Computed values

In experiments on Mn2CsP2 (I4/mmm), the ordered moment is 2.94 μB (for Mn, 3.5 K, neutron powder diffraction).
Q: What does DFT-LDA give for Mn2CsP2 [#139]?
A: The density of electronic states g(E) within roughly 0.2 eV on either side of the Fermi level is 0.653 states/eV per atom, the spin polarisation near the Fermi level is -66.29 % and the max. atomic spin moment ms is 2.040 μ_B.

Task: estimate the DFT-LDA result for a nanosheet of tantalum diselenide (TaSe2) [#194] (1-layer-thick film).
Answer: density of electronic states g(E) within roughly 0.2 eV on either side of the Fermi level 0.798 states/eV per atom

Task: estimate the r²SCAN result for the (111) surface of Cr [Im-3m] (6.5 Å film).
Answer: density of electronic states g(E) within roughly 0.2 eV on either side of the Fermi level 1.269 states/eV per atom

Q: What does GGA-PBEsol give for a (10-10)-oriented surface of omega-phase titanium (6.6 Å slab)?
A: The density of electronic states g(E) within roughly 0.2 eV on either side of the Fermi level is 1.828 states/eV per atom.

Q: What does GGA-PBEsol give for a (11-20)-oriented surface of GaZnPtSr [#160] (10.9 Å slab)?
A: The density of electronic states g(E) within roughly 0.2 eV on either side of the Fermi level is 0.543 states/eV per atom.

Task: estimate the DFT-LDA result for a (100)-oriented surface of MoWN2 [#44] (7.2 Å slab).
Answer: density of electronic states g(E) within roughly 0.2 eV on either side of the Fermi level 0.649 states/eV per atom

Q: What does PBE+D3(BJ) give for a nanosheet of Td-tungsten telluride (2 ML) (remark: doubtful: the average over energy may be far from the value at the Fermi level itself, and can even change the other way)?
A: The density of electronic states g(E) within roughly 0.2 eV on either side of the Fermi level is 0.190 states/eV per atom.

Task: estimate the GGA-PBE result for a (001)-oriented surface of Bi2Ca [#63] (11.3 Å slab).
Answer: density of electronic states g(E) within roughly 0.2 eV on either side of the Fermi level 0.607 states/eV per atom

Task: estimate the GGA-PBE result for a (10-10)-oriented surface of ZnPd2La [#194] (3.8 Å slab).
Answer: density of electronic states g(E) within roughly 0.2 eV on either side of the Fermi level 0.645 states/eV per atom

Q: What does GGA-PBE give for the (100) surface of IrO2 [P42/mnm] (17.9 Å film)?
A: The density of electronic states g(E) within roughly 0.2 eV on either side of the Fermi level is 0.653 states/eV per atom.

Task: estimate the GGA-PBEsol result for a (100)-oriented surface of CoFeTe2 [#44] (7.9 Å slab).
Answer: density of electronic states g(E) within roughly 0.2 eV on either side of the Fermi level 0.815 states/eV per atom, spin polarisation near the Fermi level -14.14 % and max. atomic spin moment ms 1.918 μ_B

Q: What does GGA-PBEsol give for a (010)-oriented surface of Mo3Nb2 [#12] (13.5 Å slab)?
A: The density of electronic states g(E) within roughly 0.2 eV on either side of the Fermi level is 0.746 states/eV per atom.

Q: What does GGA-PBE give for a (110)-oriented surface of indium (In) [#225] (6.8 Å slab) (remark: doubtful)?
A: The density of electronic states g(E) within roughly 0.2 eV on either side of the Fermi level is 0.626 states/eV per atom.

Q: What does GGA-PBEsol give for a (110)-oriented surface of CoMn [#221] (9.9 Å slab)?
A: The density of electronic states g(E) within roughly 0.2 eV on either side of the Fermi level is 1.191 states/eV per atom, the spin polarisation near the Fermi level is 43.52 % and the max. atomic spin moment ms is 3.055 μ_B.

Q: What does r²SCAN give for a (101)-oriented surface of copper(II) oxide (CuO) [#131] (10.1 Å slab)?
A: The density of electronic states g(E) within roughly 0.2 eV on either side of the Fermi level is 0.578 states/eV per atom.

Q: What does GGA-PBEsol give for a (010)-oriented surface of AuLa [#63] (5.7 Å slab)?
A: The density of electronic states g(E) within roughly 0.2 eV on either side of the Fermi level is 1.141 states/eV per atom.